Q: What does PBEsol give for Ti2W5 (space group Fmmm) (-1% uniaxial strain along [100])?
A: The cell volume per atom is 15.6 Å³/atom.

Task: estimate the r2SCAN result for Ca2MnVO5 (space group Ima2).
Answer: largest single-site spin moment (m_max) 3.960 μ_B

Task: estimate the GLLB-SC result for MoS2Se2W (space group P-6m2, #187) (+2% biaxial strain in the (0001) plane).
Answer: calculated VBM–CBM gap 0.34 eV
Experimentally, MoS2Se2W (alloy, P63/mmc) has an optical gap of 1.74 eV (nanostructure, UV-Vis absorbance).

Task: estimate the rev-vdW-DF2 result for AsClInSc (space group R3m, #160) (at 4 GPa).
Answer: cell volume per atom 25.7 Å³/atom

Task: estimate the PBE result for Ni2SiAl (space group P4/mmm).
Answer: electronic density of states near the Fermi level (within about 0.2 eV) 0.274 states/eV per atom and average band velocity magnitude at EF 7.773 10⁵ m/s

Q: What does GLLB-SC give for rock-salt sodium fluoride?
A: The calculated smallest direct gap is 12.01 eV.
As measured, it has a band gap of 11.5 eV.

Task: estimate the PBEsol result for cubic BaTiO3 (space group Pm-3m) (at 4 GPa).
Answer: longitudinal sound speed in the polycrystalline material 7.587 km s⁻¹, S-wave velocity of the polycrystalline material 4.434 km s⁻¹ and θD from the mean sound velocity 635.0 K
As measured, BaTiO3 (P4mm) at ambient pressure has a longitudinal speed of sound of 5.64 km/s and a transverse speed of sound of 2.9 km/s.

Task: estimate the PBEsol result for C3Ti2Zr (space group I4/mmm, #139) (remark: doubtful).
Answer: orientationally averaged unscreened plasma frequency 2.855 eV and ωp ∥ c 3.009 eV